Computed values

Q: What does DFT-PBE give for RbScTi2O6 (I-42m)?
A: The formation energy from the elements is -2.97 eV per atom.

Task: estimate the DFT (LDA) result for hexagonal Mo3NbS8 (P-6m2, No. 187) (remark: doubtful).
Answer: density of electronic states g(E) within roughly 0.4 eV on either side of the Fermi level 0.189 states/eV per atom

Q: What does DFT-PBEsol give for Pd2NiPtGe4 (Pm)?
A: The density of electronic states g(E) within roughly 0.2 eV on either side of the Fermi level is 0.317 states/eV per atom.

Task: estimate the DFT-PBEsol result for ScPb2TaSe6 (Fm-3m).
Answer: cell volume per atom 25.9 Å³ per atom

Q: What does PBE+D3(BJ) give for orthorhombic Sb2Te3 (antimony tritelluride) (Pnma, No. 62) (remark: without LO-TO splitting)?
A: The top zone-centre optical mode is 166 1/cm.
Experimentally, Sb2Te3 (rhombohedral layered tetradymite type, R-3m) has a highest zone-centre phonon of 165.3 cm⁻¹ (single crystal, 300 K, Raman spectroscopy).

Q: What does HSE06@PBE give for rhombohedral perovskite LaGaO3 (under biaxial strain of +2.4% in the (0001) plane)?
A: The calculated bandgap energy is 4.40 eV.
When unstrained LaGaO3 (Pnma) is measured, the band gap is 4.4 eV.

Task: estimate the DFT-r2SCAN result for K2RbSbCl6 (Fm-3m).
Answer: cell volume per atom 36.7 Å³ per atom

Task: estimate the DFT (LDA) result for WS2 (P63/mmc) (+2.4% biaxial strain in the (0001) plane, other dimensions held).
Answer: strain energy per atom 18.56 meV/atom and average in-plane stress (σxx + σyy)/2 (tensile > 0) 6.952 GPa